Calculations on CdGeO6SiZn (R3) with MACE-MPA-0 (machine-learned potential) yield a cell volume per atom of 10.7 Å^3/atom.
Calculations on GeInMoS8Y (I-4m2) with PBEsol yield a cell volume per atom of 23.9 Å^3/atom.
With PBE, we obtain for Hf4In5Ta2 (C2/c) a cell volume per atom of 21.8 Å^3/atom.
With MACE-MPA-0 (machine-learned potential), we obtain for ordered Sn0.5Ge0.5O2 (P21/c) a cell volume per atom of 11.1 Å^3/atom.
Calculations on Fe5Mn (C2/m) with MEAM (force field) yield a cell volume per atom of 11.8 Å^3/atom.
Calculations on CoMoSi (Pnma) with PBE yield a cell volume per atom of 12.6 Å^3/atom.
Calculations on ordered AlAs0.25P0.75 (P-43m) with PET-MAD-S 1.6 (machine-learned potential) yield a cell volume per atom of 21.1 Å^3/atom.
With PBEsol, we obtain for Ti3Pb (P63/mmc) a cell volume per atom of 17.9 Å^3/atom.
With PET-OMat-S (machine-learned potential), we obtain for AsIn4P2Sb (P-42m) a cell volume per atom of 29.6 Å^3/atom.
With PBE, we obtain for CPbSi6 (R3m) a cell volume per atom of 19.5 Å^3/atom.
With PBEsol, we obtain for greenockite (CdS) a cell volume per atom of 24.8 Å^3/atom. In the lab, it shows a volume of 25.12 Å³/atom (diffraction).
With GFN1-xTB (tight binding), we obtain for ordered Si0.5Sn0.25Ge0.25 (P-4m2) a cell volume per atom of 24.9 Å^3/atom.
With PBE, we obtain for Nb4W2Ta3Mo (Amm2) a cell volume per atom of 17.4 Å^3/atom.
Calculations on CHf2Si (Pmn21) with PBEsol yield a cell volume per atom of 15.4 Å^3/atom.
Calculations on rock-salt InTe with rVV10 yield a cell volume per atom of 31.5 Å^3/atom. Experiment gives it a volume of 29.22 Å³/atom (diffraction).
Calculations on NiTi3 (Pm-3m) with PET-OMat-S (machine-learned potential) yield a cell volume per atom of 15.4 Å^3/atom.
Calculations on Pb3SSe4Sn2 (Cm) with PET-OMat-S (machine-learned potential) yield a cell volume per atom of 28.7 Å^3/atom.
Calculations on LaTe (I4/mmm) with WC yield a cell volume per atom of 32.8 Å^3/atom. In the lab, LaTe (Fm-3m) shows a volume of 33.11 Å³/atom (diffraction).
Calculations on ordered PbS0.6Se0.4 (R-3m) with PBEsol yield a cell volume per atom of 26.8 Å^3/atom.
Calculations on CsCl-type HfOs with MACE-MPA-0 (machine-learned potential) yield a cell volume per atom of 17.2 Å^3/atom. In experiments on HfOs (Pm-3m), the volume is 16.99 Å³/atom (diffraction).
With PBE, we obtain for ordered Al0.25In0.75Sb (P-43m) a cell volume per atom of 34.8 Å^3/atom.
With PBE+D3(BJ), we obtain for ordered In0.5Ga0.5Se (R3m) a cell volume per atom of 26.7 Å^3/atom.
Calculations on IrMn3 (P63/mmc) with PET-MAD-S 1.6 (machine-learned potential) yield a cell volume per atom of 11.5 Å^3/atom.
Calculations on Pb3S2Se (P-3m1) with PBE yield a cell volume per atom of 28.5 Å^3/atom.
Calculations on TaPbSe2 (P-6m2) with LDA yield a cell volume per atom of 23.0 Å^3/atom. As measured, it has a volume of 23.96 Å³/atom (diffraction).
With PBEsol, we obtain for rock-salt MnO (Fm-3m) (remark: not the ground state) a cell volume per atom of 10.2 Å^3/atom. Experimentally, it has a volume of 10.96 Å³/atom (diffraction).
With PET-MAD-S 1.6+D3(BJ) (machine-learned potential), we obtain for tetragonal AgGaS2 a cell volume per atom of 21.2 Å^3/atom. Measurements on AgGaS2 (I-42d) find a volume of 21.15 Å³/atom (diffraction).
With PET-OMat-S (machine-learned potential), we obtain for FeMnNi4Pt2 (I4/mmm) a cell volume per atom of 12.5 Å^3/atom.
With PET-OMat-S (machine-learned potential), we obtain for rock-salt CdTe (Fm-3m) a cell volume per atom of 28.9 Å^3/atom. Experiment gives CdTe (F-43m) a volume of 34.01 Å³/atom (diffraction).
Calculations on cubic vacancy-ordered double perovskite I6Rb2Sn with LDA yield a cell volume per atom of 40.0 Å^3/atom. Experimentally, it has a volume of 43.36 Å³/atom (diffraction).
With PBE, we obtain for InNi4Sb (P-6m2) a cell volume per atom of 14.1 Å^3/atom.
Calculations on AlGa3S3Se (P3m1) with PBE+D3(BJ) yield a cell volume per atom of 22.5 Å^3/atom.